DFT results

Sn₂In₂Te₅ (space group P-3m1) by DFT-LDA → calculated energy band gap 0.00 eV
Sc₆O₆SeS₂ (space group P-31m) by MACE-MPA-0 (machine-learned potential) (remark: without LO-TO splitting) → highest-frequency Γ mode without LO–TO splitting 471 cm⁻¹
B19 TiAu (space group Pmma), +1.5% uniaxial strain along [010], other dimensions held by GGA-PBEsol → magnetization M 0.29 Bohr magnetons per atom
Ac₂HfN₂Te₂ (space group I4/mmm) by r²SCAN (remark: doubtful) → conduction-band effective mass 0.33 m_e
AlB₂ (space group P6/mmm), +2% uniaxial strain along [1-100], other dimensions held by GW (G0W0@PBEsol) → calculated energy band gap 0.00 eV
Ca₂MnO₃ (space group Immm) by rigid-ion Morse (force field) → volume per atom 12.8 A^3/atom
Co₆BGa₂ (space group P-62m), spins ferromagnetic by MS-B86bl → calculated energy band gap 0.00 eV
Ba₂LuInAu₂Te₆ (space group C2/m) by r²SCAN (remark: doubtful: it includes the strain energy of another functional's geometry) → E_f -1.09 eV per atom
SrMg₃SiN₄ (space group Cm) by GGA-PBEsol → volume per atom 12.6 A^3/atom [experiment: SrMg3SiN4 (I41/a): volume 12.40 Å³/atom (293 K, diffraction)]
C₁₀H₆Tl₂F₄N₄ (space group C2/m), at 4 GPa by PET-OMat-S+D3(BJ) (machine-learned potential) (remark: without LO-TO splitting) → highest-frequency Γ mode without LO–TO splitting 3245 cm⁻¹
Pd₃Co (space group P6₃/mmc) by GGA-PBEsol → magnetization M 0.79 Bohr magnetons per atom [experiment: Pd3Co (phase not stated): saturation moment per atom 0.85 μB (extrapolated to 0 K and infinite field, magnetic induction)]
Y2ZrCu6 (space group P6/mmm) by GGA-PBEsol (remark: without LO-TO splitting) → highest-frequency Γ mode without LO–TO splitting 256 cm⁻¹
FeCoNi6 (space group Cmcm), +1% biaxial strain in the (010) plane, other dimensions held by MEAM (force field) → strain-induced change in total energy 2.762 meV/atom, average in-plane stress (σ_xx + σ_yy)/2 (tensile > 0) 3.883 GPa
TaNb3Ru2Si4 (space group Cm) by GAM → density of states N(E) averaged over approximately E_F ± 0.2 eV 0.640 states/eV per atom
TiMoNbO6 (space group P-31c) by TASK (remark: not the ground state) → maximum site-projected spin moment 2.524 μ_B
ordered Sn₀.₅Si₀.₅O₂ (space group F-43m) by DFT-LDA → calculated lowest direct bandgap 3.015 eV
ordered AlTa₀.₇₅Nb₀.₂₅O₄ (space group C2) by MACE-MPA-0 (machine-learned potential) → frequency of the lowest Γ-point optical mode (negative values denote imaginary frequencies) 94.60 cm⁻¹
Ca₂PbCl₆ (space group P-31m), -0.75% biaxial strain in the (0001) plane by r2SCAN+D3(BJ) → volume per atom 28.5 A^3/atom
Sr₃Nb₂TiO₉ (space group P-3m1) by GGA-PBEsol → volume per atom 12.6 A^3/atom
δ-Al3Ni2 (space group P-3m1), +0.75% shear strain between [1-100] and [0001] by PBEsol+DMFT → largest paramagnetic-state d-shell local moment at long times 0.032 μ_B, instantaneous d-shell moment (maximum over sites) 0.937 μ_B, quasiparticle mass enhancement 1.101
Fe₂Sb₃ (space group R-3c) by rVV10 (remark: doubtful; without LO-TO splitting) → highest-frequency Γ mode without LO–TO splitting 247 cm⁻¹
ordered Sn₁.₅Si₁.₅C₄ (space group R3m), at 1.5 GPa by r²SCAN → density of states N(E) averaged over approximately E_F ± 0.4 eV 0.036 states/eV per atom
BaCaBi (space group P4/nmm), on the lattice of BaCaSb by mBEEF → density of states N(E) averaged over approximately E_F ± 0.2 eV 1.445 states/eV per atom
C6HBr2N3O6 (space group C2) by rVV10 → E_f -0.11 eV per atom
Bi2S2Se (space group Pnnm) by HSE (remark: doubtful) → conduction-band effective mass 0.18 m_e
Sr₂CrTaO₆ (space group P4/mcc) by HSE (remark: not the ground state) → maximum site-projected spin moment 2.805 μ_B, median optical excitation energy 9.495 eV
In₄MgS₃ (space group P2/c) by PET-OMAD-S (machine-learned potential) → frequency of the lowest Γ-point optical mode (negative values denote imaginary frequencies) 11.28 cm⁻¹
Sr₈Ir₄CoPt₃ (space group R3m) by rMGGAC → magnetization M 0.14 Bohr magnetons per atom
Ta₅Mn₄Co (space group P4/mmm) by MACE-MPA-0 (machine-learned potential) → bulk modulus B 237 GPa
PdCu₅P (space group P4/mmm) by r²SCAN → density of states N(E) averaged over approximately E_F ± 0.2 eV 0.386 states/eV per atom
InS (space group P41212) by HSE → calculated lowest direct bandgap 2.886 eV, median optical excitation energy 5.646 eV [experiment: InS (orthorhombic, Pnnm): smallest direct gap 2.58 eV (single crystal, 10 K, optical absorption)]
Sc₅Co (space group C2/m) by r²SCAN → shortest center-to-vertex distance in the Co coordination polyhedron 2.614 angstrom, longest Co–neighbour distance in the first coordination sphere 2.808 angstrom